Computed values

## LiCd2GaTe4 (space group I-42m, no. 121)
optB88-vdW results
E_f: -0.5 eV atom⁻¹

## Ba2LaBiO6 (space group C2/m), -4.5% uniaxial strain along [010]
PET-OMAD-S+D3(BJ) (machine-learned potential) results
lowest optical phonon frequency at Γ (imaginary shown as negative): 43.00 cm-1

## NiBiIn4 (space group P4/mmm, no. 123)
DFT (LDA) results
remark: without LO-TO splitting
maximum zone-center phonon frequency (no LO-TO splitting): 189 cm-1

## CaCN2 (calcium cyanamide) (space group P63/mmc, no. 194)
DFT-PBEsol results
volume: 14 Å3/atom
experimental value: CaCN2 (R-3m): volume = 14.54 Å³/atom (diffraction)

## BaIn3Sb (space group I4mm, no. 107)
DFT-PBEsol results
mass per unit volume: 6.504 g/cm3
average nearest-neighbor distance: 3.072 Å
mean Sb–neighbor distance (5 nearest neighbors): 3.107 Å

## Y2ScPt6Pd3 (space group C2/m, no. 12)
DFT-PBEsol results
density of electronic states g(E) within roughly 0.4 eV on either side of the Fermi level: 0.682 states/eV per atom

## KIrS2 (space group R3m, no. 160), -1.5% strain applied along the [0001] axis
DFT-r2SCAN results
theoretical smallest direct gap: 1.619 eV

## HfPdNiAl (space group F-43m, no. 216)
DFT-r2SCAN results
volume: 15 Å3/atom

## ZnGa2SnAs4 (space group I-42m, no. 121)
r2SCAN0 results
theoretical bandgap: 1.8 eV

## wurtzite cadmium sulphide, -1% strain applied along the [1-100] axis
DFT-PBEsol results
lowest optical phonon frequency at Γ (imaginary shown as negative): 42.20 cm-1
isotropic average of the lattice thermal conductivity tensor at 300 K: 13.46 W/(m K)
basal-plane (⊥ c) lattice thermal conductivity at T = 300 K: 13.22 W/(m K)
c-axis phonon thermal conductivity κ_ph at T = 300 K: 13.95 W/(m K)
average lattice thermal conductivity of the isotopically pure crystal at 300 K: 14.17 W/(m K)
experimental value: unstrained CdS (P63mc): thermal conductivity = 0.2 W/(cm K), or 20 W/(m K) (300 K), thermal conductivity = 20 W/(m K) (along c, 300 K); unstrained CdS (greenockite, P63mc): thermal conductivity = 14 W/(m K) (in the basal plane)

## TiPt5 (space group Cmmm, no. 65)
DFT-HSE06 results
lowest optical phonon frequency at Γ (imaginary shown as negative): 95.11 cm-1

## In2Sb (space group P63/mmc, no. 194)
TM results
volume: 26 Å3/atom

## Ta2V4N3 (space group C2/m, no. 12)
PET-OMat-S (machine-learned potential) results
volume: 12 Å3/atom

## ordered Rb0.5K0.5O (space group C2/c, no. 15), +1.5% strain applied along the [001] axis
PET-MAD-S 1.6+D3(BJ) (machine-learned potential) results
lowest optical phonon frequency at Γ (imaginary shown as negative): 65.24 cm-1

## CaTlInCl4 (space group Cm, no. 8)
DFT-r2SCAN results
average high-frequency dielectric constant: 3.470
long-wavelength refractive index n_∞ averaged over polarisation directions: 1.863

## Ga3BP4 (space group R3m), -2% uniaxial strain along [0001]
DFT-PBEsol results
remark: doubtful
average high-frequency dielectric constant: 10.70
long-wavelength refractive index n_∞ averaged over polarisation directions: 3.272

## Sc3Pt2Mg (space group P4/mmm, no. 123)
DFT-r2SCAN results
mass per unit volume: 7.889 g/cm3
average nearest-neighbor distance: 2.873 Å
unit-cell parameter a: 3.385 Å
lattice constant c: 10.09 Å
average nearest-neighbor distance at the 14-coordinate Mg site: 3.226 Å

## 3R-niobium disulphide
DFT-r2SCAN results
density of electronic states g(E) within roughly 0.4 eV on either side of the Fermi level: 0.695 states/eV per atom

## Ba2HfSe4 (space group I4/mmm)
MACE-MPA-0 (machine-learned potential) results
E_f: -1.8 eV atom⁻¹

## TeSe7O18 (space group R3)
r2SCAN+D3(BJ) results
remark: doubtful: two programs disagree under rVV10
unit-cell parameter a: 9.115 Å

## BBr3 (tribromoborane) (space group P63/m, no. 176), at 4 GPa
DFT (LDA) results
theoretical smallest direct gap: 3.372 eV

## Ba2CuSi (space group R3m)
DFT-PBEsol results
ρ_0λ along c: 29.15 10⁻¹⁶ Ω m²
polycrystalline Poisson's ratio ν (Hill average): 0.302

## CuAgZnGeS4 (space group I-4, no. 82)
vdW-DF2 results
volume: 22 Å3/atom

## ordered HfTa0.5Nb0.5Ge (space group Immm, no. 71), strained +1.5% in shear between [001] and [010]
HSEsol+SOC results
theoretical bandgap: 0.0 eV